formula; space group; system; method; remark; volume [Å³/atom]; experimental value
HgSnAs2; Cm; -; DFT (PBEsol); -; 28.5; -
Rb2GeSb2; Ibam; -; DFT (PBEsol); -; 39.2; -
Zr2V3Mo2; R-3m; -; MACE-MPA-0 (machine-learned potential); doubtful: it relaxed to a cell whose proportions differ from the given one's by over 8%; 16.6; -
Hg3S2Se; P-4m2; P-4m2 order with 44% unlike pairs; DFT (PBEsol); -; 26.6; -
IrAuS4; P2/m; -; r2SCAN meta-GGA; -; 18.9; -
Ti2FeIr2CuGa2; P-4m2; (001) in-plane biaxial strain of -1.5%; MACE-MPA-0 (machine-learned potential); -; 13.6; -
GaAlSb2; Pmm2; -; HSE06 hybrid DFT; -; 29.2; -
Ag2SO3; P21/c; -; SevenNet-0 (machine-learned potential); -; 15.6; volume = 14.69 Å³/atom (diffraction)